First-principles data

Mo₆RuNi (Pm-3, #200) | HSE06 hybrid DFT | E_form: 0.1 eV/atom
Ru5Al (P-62m), on the lattice of Cu5Al | GGA-PBEsol | (ρλ)_c: 7.634 10⁻¹⁶ Ω m²
Pb₇Sn₃ (C2/m, #12), +2% (001) biaxial strain, out-of-plane dimension fixed | PET-OMAD-S (machine-learned potential) | frequency of the lowest Γ-point optical mode (negative values denote imaginary frequencies): 21.20 cm^-1
Sc₃TaO (Pm-3m, #221) | MACE-MPA-0 (machine-learned potential) | B0: 94 GPa
Y₂Fe₂CSi₂ (C2/m, #12), under 1.5 GPa pressure | r2SCAN meta-GGA (remark: without LO-TO splitting) | maximum zone-center phonon frequency (no LO-TO splitting): 867 cm^-1
ScRhPt₂ (P4/mmm, #123), lattice parameters set to ScRhAu₂ values | r2SCAN meta-GGA | DOS within ~0.2 eV of EF: 0.922 states/eV per atom | Fermi velocity averaged over the Fermi surface: 3.995 10⁵ m/s | Drude ħω_p (rms average over x, y and z): 5.555 eV | basal-plane Drude plasma energy ħω_p: 5.607 eV | intraband plasma frequency ωp (E ∥ c): 5.450 eV | orientationally averaged ρλ figure of merit: 7.934 10⁻¹⁶ Ω m²
Pt (I4/mmm) | vdW-DF3-opt1 | volume per atom: 15 Å³ per atom [experiment: Pt (Fm-3m): volume = 15.09 Å³/atom (diffraction)]
Al3PAs2 (Imm2), at 4 GPa | MS2 | calculated Eg: 1.7 eV
Au₂AgNiIn₂ (C2, #5), biaxially strained by +2% in the (010) plane | r2SCAN+SOC | DOS within ~0.2 eV of EF: 0.412 states/eV per atom
YGaO₂S (P4mm, #99) | GGA-PBEsol | average electron effective mass: 0.25 mₑ
Ba₂LaSbO₆ (Fm-3m, #225) | MACE-MPA-0 (machine-learned potential) | volume per atom: 17 Å³ per atom
Al₂SSe₂ (C2/m, #12) | r2SCAN+D3(BJ) | E_form: -1.0 eV/atom
low-pressure Mg₃BN₃, biaxially strained by -0.8% in the (10-10) plane | HSE06 hybrid DFT | calculated Eg: 2.5 eV
Cd3SnS3Te (R3m) | LC-ωPBE | calculated minimum direct energy gap: 6.709 eV
ordered InP₀.₂₅Sb₀.₇₅ (P3m1, #156) | SevenNet-0 (machine-learned potential) | single-crystal elastic constant C44: 11.38 GPa | Poisson's ratio (Hill): 0.358 | empirically predicted hardness HV: 1.778 GPa | polycrystalline P-wave velocity: 3.189 km/s | transverse wave speed cT in a polycrystalline solid: 1.501 km/s | Debye temperature from elastic wave velocities: 155.3 K
Na₂CrSnI₆ (R3, #146) | r2SCAN meta-GGA | volume per atom: 37 Å³ per atom